Experimentally, TlTe (I4/mcm) has a formation enthalpy of -45 kJ/mol (at 298 K, by electromotive force measurements).
Task: estimate the PW91 result for TlTe (space group I4/mcm) (remark: doubtful: it includes the strain energy of another functional's geometry).
Answer: formation energy per atom -0.23 eV atom⁻¹